Computed values

Q: What does r2SCAN+rVV10 give for NiMn2Te3 in P21/m, monoclinic?
A: The calculated E_gap is 0.00 eV.

Q: What does HSE06 hybrid DFT give for CoGeTe in Pbca, orthorhombic?
A: The calculated E_gap is 0.79 eV.
As measured, CoGeTe (Pbca) has a band gap of 0.6 eV (orthorhombic, approximate).

Task: estimate the HSE06 hybrid DFT result for Fr3OsO4 in I4/mmm, tetragonal.
Answer: calculated E_gap 1.62 eV

Task: estimate the HSE06 hybrid DFT result for C32H22O2 in P-1.
Answer: calculated E_gap 1.94 eV

Task: estimate the HSE06 hybrid DFT result for NHS2O4Cl2 in P21/c, monoclinic.
Answer: calculated E_gap 5.95 eV

Q: What does HSE06 hybrid DFT give for Rb2LiNp3S8 in P1, triclinic?
A: The calculated E_gap is 1.38 eV.

Task: estimate the HSE06 hybrid DFT result for Li3Sr2C6O6N6F in P63/m.
Answer: calculated E_gap 5.46 eV

Task: estimate the HSE06 hybrid DFT result for Tl4Dy3BiS8 in R-3m, rhombohedral (remark: 4f levels left out).
Answer: calculated E_gap 1.54 eV

Q: What does HSE06 hybrid DFT give for CeU2O6 in P-3m1, trigonal?
A: The calculated E_gap is 0.00 eV.

Task: estimate the HSE06 hybrid DFT result for RbGdBeF6 in P21/m, monoclinic.
Answer: calculated E_gap 9.63 eV

Q: What does GW (G₀W₀@HSE06) give for tetragonal BaZn2As2?
A: The calculated E_gap is 0.65 eV.
In experiments on it, the band gap is 0.23 eV (tetragonal ThCr2Si2-type (beta), ceramic, four-probe dc conductivity).

Q: What does HSE06 hybrid DFT give for BaFe2Se3 in Pmc21, orthorhombic?
A: The calculated E_gap is 2.02 eV.
In the lab, BaFe2Se3 (Pnma) shows a band gap of 0.25 eV (single crystal, 300 K, optical conductivity onset from reflectivity).

Task: estimate the HSE06 hybrid DFT result for TlSrSCl in R3m, rhombohedral.
Answer: calculated E_gap 3.54 eV

Q: What does HSE06 hybrid DFT give for NH4ZnBr3 in P1?
A: The calculated E_gap is 4.71 eV.

Q: What does r2SCAN+rVV10 give for Rb3Pm2AcSe6 in C2/m (remark: 4f levels left out)?
A: The calculated E_gap is 2.40 eV.

Task: estimate the HSE06 hybrid DFT result for NaMnZr2F11 in C2/m, monoclinic.
Answer: calculated E_gap 5.58 eV

Q: What does HSE06 hybrid DFT give for NaAl(CO3)(OH)2 in Imma, orthorhombic?
A: The calculated E_gap is 7.06 eV.

Task: estimate the GW (G₀W₀@r2SCAN) result for orthorhombic inverse perovskite Sr3SiO.
Answer: calculated E_gap 0.94 eV
Experimentally, it has an optical gap of 0.84 eV (from a Tauc plot for a direct gap, at room temperature, by diffuse reflectance, on a pressed powder).

Q: What does HSE06 hybrid DFT give for Ba3Fe3N5 in P-1?
A: The calculated E_gap is 0.40 eV.

Task: estimate the HSE06 hybrid DFT result for Ra2PtThO6 in Fm-3m, cubic.
Answer: calculated E_gap 3.92 eV

Task: estimate the HSE06 hybrid DFT result for CsCeCdS3 in Cmcm, orthorhombic.
Answer: calculated E_gap 3.46 eV

Q: What does r2SCAN meta-GGA give for Ni5Ru in Pmmn, orthorhombic?
A: The calculated E_gap is 0.00 eV.

Q: What does HSE06 hybrid DFT give for Cs4SrCd3F12 in Im-3m?
A: The calculated E_gap is 6.03 eV.

Task: estimate the HSE06 hybrid DFT result for Sr2MnNbO6 in I4/m, tetragonal.
Answer: calculated E_gap 1.77 eV

Q: What does HSE06 hybrid DFT give for Nb2VS6 in C2/m, monoclinic?
A: The calculated E_gap is 0.07 eV.

Q: What does HSE06 hybrid DFT give for MoO2(NO3)2 in P21/c?
A: The calculated E_gap is 4.32 eV.

Task: estimate the HSE06 hybrid DFT result for C6H11Cl2N3O10 in P-1, triclinic.
Answer: calculated E_gap 4.70 eV

Task: estimate the r2SCAN+U result for SrAg2CrF8 in P2/m, monoclinic.
Answer: calculated E_gap 0.00 eV

Q: What does HSE06 hybrid DFT give for UNb3O10 in Fddd?
A: The calculated E_gap is 2.26 eV.

Q: What does r2SCAN meta-GGA give for AuPa(PO4)2 in C2/m, monoclinic?
A: The calculated E_gap is 1.65 eV.

Q: What does r2SCAN+rVV10 give for K3Sr2USe6 in C2/m, monoclinic?
A: The calculated E_gap is 1.42 eV.

Task: estimate the HSE06 hybrid DFT result for KTl2GaCl6 in P-3m1.
Answer: calculated E_gap 4.51 eV